Computed values

La4AsTe3 in I4/mmm, No. 139 / DFT (r2SCAN) / lattice constant a: 6.425 Å / lattice constant c: 12.85 Å
BaTiN2 in P4/nmm, No. 129 / DFT (r2SCAN) / lattice constant a: 3.985 Å / lattice constant c: 8.040 Å
NbS3-I in P-1 / r2SCAN+rVV10 / lattice constant a: 4.996 Å / lattice constant b: 6.755 Å / lattice constant c: 9.181 Å; vs experiment: a = 4.963, b = 6.73, c = 9.144 Å (single crystal, single-crystal X-ray diffraction, on the paper's own axes)
GaAlSe3 in Cmc2_1, No. 36 / HSE06+D3 / lattice constant a: 3.775 Å / lattice constant b: 19.73 Å / lattice constant c: 6.170 Å / density: 4.824 g/cm³ / mean distance to the nearest neighbour: 2.409 Å / mean distance from Al to its 6 nearest neighbours: 2.574 Å